Na₂ZnGe₂Se₆ (space group Fmmm) by HSE06 hybrid DFT => computed widest gap near the Fermi level 2.429 eV, computed gap between filled and empty levels 2.429 eV [observed: Na2ZnGe2Se6 (tetragonal): band gap = 2.36 eV]
Na₂MnP₂O₇ (space group P1̄) by HSE06 hybrid DFT => computed widest gap near the Fermi level 4.961 eV, computed gap between filled and empty levels 4.961 eV, largest spin moment on one atom 4.461 μB
BaIn₂Te₄ (space group Cccm), selenium atom occupying a tellurium lattice site (SeTe) (site 1 of 2), 1/16 substitution by r2SCAN meta-GGA => computed widest gap near the Fermi level 1.345 eV, computed gap between filled and empty levels 1.345 eV
ZnS (space group P3m1), hafnium atom occupying a zinc lattice site (HfZn) (site 2 of 8), 1/24 substitution by r2SCANh => computed widest gap near the Fermi level 2.593 eV, computed gap between filled and empty levels 0.267 eV, net spin moment of the cell 2 μB, largest spin moment on one atom 0.902 μB [observed: undoped ZnS (phase not stated): band gap = 3.66 eV (300 K, direct)]
ZrSSe (space group P3m1), neutral S-on-Se antisite (site 1 of 4), 36-atom cell by HSE12s => computed widest gap near the Fermi level 0.924 eV, computed gap between filled and empty levels 0.924 eV [observed: undoped ZrSSe (alloy, P-3m1): band gap = 1.32 eV (optical absorption)]
ordered Mg₀.₃₇₅Cd₀.₅Zn₀.₁₂₅O (space group Pmm2), neutral vacancy on the magnesium sublattice (VMg) (site 2 of 2), 32-atom supercell by r2SCAN+D3(BJ)-ATM => computed widest gap near the Fermi level 0.810 eV, computed gap between filled and empty levels 0.000 eV
ordered Cd₀.₂₅Zn₀.₇₅O (space group Pm), neutral vacancy on the zinc sublattice (VZn) (site 2 of 6), 32-atom supercell by r2SCAN+D3(BJ) (remark: doubtful: the moment doesn't fit the electron count, so bands are partly filled on this k-mesh) => computed widest gap near the Fermi level 0.773 eV, computed gap between filled and empty levels 0.000 eV [observed: Cd0.25Zn0.75O (alloy, P63mc): band gap = 2.46 eV (film, near-band-edge luminescence)]
K₂PtBr₄ (space group P4/mmm), sulfur atom occupying a bromine lattice site (SBr), 1/16 substitution by r2SCANh => computed widest gap near the Fermi level 1.403 eV, computed gap between filled and empty levels 1.403 eV, net spin moment of the cell 1 μB
wolframite-type NiMoO₄, rhodium atom occupying a nickel lattice site (RhNi), 1/4 substitution by r2SCAN+rVV10 (remark: not the ground state) => computed widest gap near the Fermi level 0.627 eV, computed gap between filled and empty levels 0.000 eV [observed: undoped NiMoO4 (P2/c): band gap = 1.7 eV (polycrystal, 295 K, optical reflectance edge)]
KSrNb₂O₆F (space group Immm), tantalum atom occupying a niobium lattice site (TaNb), 1/8 substitution by HISS => computed widest gap near the Fermi level 4.227 eV, computed gap between filled and empty levels 4.227 eV
PbHgZn₂Te₄ (space group Pmm2), neutral tellurium interstitial (Teᵢ), 32-atom supercell by HSE06 hybrid DFT => computed widest gap near the Fermi level 1.511 eV, computed gap between filled and empty levels 1.511 eV
ordered Cs₀.₅Na₀.₅PbBr₃ (space group R3), neutral lithium in an interstitial position (Liᵢ), 30-atom supercell by DD-PBE0 (remark: doubtful) => computed widest gap near the Fermi level 2.196 eV
Ga₄Al₃As₇ (space group Imm2), phosphorus atom occupying an arsenic lattice site (PAs) (site 4 of 7), 1/14 substitution by HISS => computed widest gap near the Fermi level 2.266 eV, computed gap between filled and empty levels 2.266 eV
Y₂CoS₂Te₂O₁₄ (space group P1̄), lanthanum atom occupying an yttrium lattice site (LaY), 1/4 substitution by HSE12s => computed widest gap near the Fermi level 5.422 eV, computed gap between filled and empty levels 5.422 eV, net spin moment of the cell 6 μB, largest spin moment on one atom 2.745 μB
Rb₂Se₅ (space group C2/m), neutral vacancy on the selenium sublattice (VSe) (4-fold site), 28-atom supercell by HSE06 hybrid DFT => computed widest gap near the Fermi level 1.445 eV, computed gap between filled and empty levels 0.000 eV
KLiCd3O4 (space group Cm) by mBJ => computed widest gap near the Fermi level 2.369 eV, computed gap between filled and empty levels 2.369 eV
ordered Al₀.₅Ga₀.₅N (space group P3m1), neutral vacancy on the nitrogen sublattice (VN) (next to 1 Al and 3 Ga), 32-atom supercell by HSE06+D3(BJ) => computed widest gap near the Fermi level 2.159 eV, computed gap between filled and empty levels 0.000 eV
ordered Cd₀.₂₅Hg₀.₁₂₅Zn₀.₆₂₅S (space group P1), neutral vacancy on the zinc sublattice (VZn) (site 1 of 5), 32-atom supercell by HSE06 hybrid DFT => computed widest gap near the Fermi level 2.318 eV, computed gap between filled and empty levels 0.000 eV
Rb₂PdSSe (space group Imm2), neutral vacancy on the rubidium sublattice (VRb), 35-atom supercell by HSE06 hybrid DFT => computed widest gap near the Fermi level 1.985 eV, computed gap between filled and empty levels 0.000 eV
Bi₆As₂SbS₁₁ (space group P1), distant dopant pair by PBEsol+D3 (remark: doubtful: the cells may differ in a second way, such as a distortion that only some of them made, so their differences needn't come from the stated change) => computed widest gap near the Fermi level 0.571 eV, computed gap between filled and empty levels 0.571 eV
K₃Ta₂NbO₉ (space group Cmmm), neutral fluorine in an interstitial position (Fᵢ), 30-atom supercell by HSE06 hybrid DFT => computed widest gap near the Fermi level 2.962 eV, computed gap between filled and empty levels 2.962 eV, net spin moment of the cell 1 μB, largest spin moment on one atom 0.727 μB
LiGaO2 (space group I-42d) by r2SCAN meta-GGA => computed widest gap near the Fermi level 3.957 eV, computed gap between filled and empty levels 3.957 eV [observed: LiGaO2 (orthorhombic, Pna21): band gap = 5.6 eV]
Al₇P₃AsSb₃ (space group R3m) by r2SCAN50 => computed widest gap near the Fermi level 2.867 eV, computed gap between filled and empty levels 2.867 eV
ZrWMoS₆, neutral molybdenum on the sulfur site (MoS) (next to 2 Mo and 1 W) in a sheet, 27-atom supercell by DFT (PBEsol) (remark: doubtful: the result may have an error that comes from the set-up or the analysis) => computed widest gap near the Fermi level 0.305 eV